Calculated properties

Ru4Pd4SbAs3 (P-43m, No. 215) was studied in PBEsol, where its density of states within about 0.4 eV of the Fermi energy equals 0.553 states/eV per atom, its Voigt–Reuss–Hill shear modulus equals 64.23 GPa, its Young's modulus (Voigt–Reuss–Hill average) equals 173.2 GPa, its largest normal-mode wavenumber at the simulation cell's Brillouin-zone center equals 265.6 1/cm, its mixing enthalpy with respect to F-43m RuPdSb and F-43m RuPdAs equals 11.76 meV/atom and its ν (Hill average) equals 0.349.
Within HSE06, MnPd3Pt2 (C2, No. 5) (remark: not the ground state) is found to have a net magnetic moment μ of 1.02 μB per atom.
the NiAgCu2Al6 (010) surface (Cm, No. 8) (d_slab = 6.2 Å) was studied in PBEsol, where its work function equals 4.63 eV.
Y2SSe2 (Immm) was studied in PBEsol, where its hole conductivity effective mass (directional harmonic mean) equals 0.384 m0, its Voigt–Reuss–Hill shear modulus equals 25.95 GPa, its Young's modulus (Voigt–Reuss–Hill average) equals 65.87 GPa, its ν (Hill average) equals 0.269 and its longitudinal wave speed c_L in a polycrystal equals 4.246 km/s.
Within GFN1-xTB (tight binding), Ga7AlP4As4 (R3m) is found to have a B_0 of 63 GPa.
Within EAM (force field), PtCuAl3 (P3m1, No. 156) (remark: doubtful: it relaxed to a cell whose proportions differ from the given one's by over 8%) is found to have an average volume per atom of 15.8 A^3/atom.
Within r2SCAN, picotpaulite (Fe2TlS3) is found to have a lattice constant a of 8.959 Å, a b-axis length of 10.58 Å and a cell parameter along the c axis of 5.093 Å. Measurements on Fe2TlS3 (Cmcm) find a = 9.083, b = 10.754, c = 5.412 Å (diffraction, on the paper's own axes).
W2ReS4Se2 (Cm) was studied in LDA, where its density of states within about 0.2 eV of the Fermi energy equals 0.521 states/eV per atom.
The (100) surface of CaPdMnGe2 (I-4m2) (8.3 Å film) was studied in HSE06, where its work function equals 3.97 eV.
Within HSE06, the LaBiO2Te (100) surface (I4mm, No. 107) (d_slab = 4.0 Å) is found to have a surface energy σ of 0.55 J/m^2.
A neutral lanthanum self-interstitial in SrLa2Bi9 (P4/mmm, No. 123) (cell size N_atoms = 24) was studied in vdW-DF2 (remark: doubtful), where its density of states within about 0.4 eV of the Fermi energy equals 0.489 states/eV per atom.
In5Al3P3As5 (Pm, No. 6) was studied in r2SCAN+D3(BJ)-ATM, where its calculated largest gap near E_F equals 1.228 eV and its calculated energy gap between occupied and unoccupied states equals 1.228 eV.